Simulation summary

AMSET (on r2SCAN's bands) gives Ag6Si2O7 (P2/c) an electron mobility in the photodiode of 25.1 cm2/V·s and a photodiode hole mobility μ_h of 1.0 cm2/V·s.
DFT-r2SCAN gives Ce3Sn7 (Cmmm) a calculated energy gap of 0.00 eV. As measured, Ce3Sn7 (Cmmm) has a band gap of 0 eV (Ce3Sn7 type, a metal, no gap).
r2SCAN+rVV10 gives MgSb2Se4 (Cmc21) a calculated energy gap of 1.31 eV.
DFT-r2SCAN gives EuYSi4N7 (P6_3mc, hexagonal) (remark: the magnetic order is undecided) a net spin moment of 0.54 μB/atom.
DFT-r2SCAN predicts that NdPd2Sn2 (P4/nmm, tetragonal) has a crystal density of 8.89 g/cm³, an energy relative to the most stable decomposition products of -15 meV per atom and a N(E_F) of 0.48 per eV per atom.
the Boltzmann equation for a metal (on r2SCAN's electron-phonon coupling, with PBEsol's spin-orbit correction) predicts that TaW (Cmmm, orthorhombic) has a conduction-electron mean free path at room temperature calculated with r2SCAN plus any correction for spin-orbit interaction of 9.6 nm, a phonon contribution to the electrical resistivity at room temperature at the r2SCAN level, with any spin-orbit coupling (SOC) correction included of 8.16 μΩ cm, a r2SCAN square-wire resistivity ρ (w = 8 nm, T = 300 K, any SOC correction included) of 15.4 μΩ cm, an electron momentum relaxation time at room temperature (Drude model) of 10.7 fs, a resistivity anisotropy ρ_max/ρ_min (r2SCAN, with any spin-orbit correction) of 1.02 and a minimum over directions of the phonon-limited resistivity ρ at room temperature (r2SCAN, with SOC correction if any) of 8.08 μΩ cm.
r2SCAN+U gives MgMnCr4O8 (F-43m, cubic) (remark: without LO-TO splitting) a highest Γ-point phonon frequency of 684 cm⁻¹.
r2SCAN+rVV10 predicts that BaSrZrSnO6 (F-43m, cubic) has a bulk modulus of 169 GPa.
DFT-r2SCAN gives LaZrIr (P4/nmm, tetragonal) a crystal density of 9.40 g/cm³, an energy relative to the most stable decomposition products of -31 meV per atom, a cohesive energy per atom of 6.34 eV/atom and a N(E_F) of 1.10 per eV per atom.
PBEsol, with HSE06's band energies predicts that ruarsite (RuAsS) (P2_1/c, monoclinic) has a hole transport lifetime τ_tr of 48 fs, a μ_p along the axis of maximum hole mobility, from full matrix elements of 140 cm2/V·s, an abs(S) at n_h = 10¹⁸ cm⁻³ (same model) of 500 μV K⁻¹, a hole density-of-states effective mass (HSE06 bands) of 1.74 m0 and a product of the hole mobility and the 3/2 power of the relative DOS effective mass of 220 cm2/V·s.
DFT-r2SCAN predicts that ruthenium diselenide (Pa-3, cubic) has a calculated energy gap of 0.50 eV. Experimentally, it has a band gap of 0.9 eV.
r2SCAN, from the optical spectrum gives Ho2Hg (Pnma) a conduction-electron plasma energy of 1.56 eV.
DFT-r2SCAN gives tetragonal AGS a volume per atom of 21.5 A^3/atom. In the lab, AgGaS2 (I-42d) shows a volume of 21.15 Å³/atom (diffraction).
DFT-HSE06 predicts that Cu2CdGeTe2S2 (C2, monoclinic) has a calculated smallest valence-to-conduction band separation at the same k-point of 1.05 eV.
DFT-r2SCAN gives TiVAl2 (P4/mmm, tetragonal) a net spin moment of 0.00 μB/atom.
r2SCAN+rVV10 predicts that AgPN2 (I-42d) (temperature: 300) has a r2SCAN BTE lattice thermal conductivity along c at room temperature of 16.58 W/(m·K).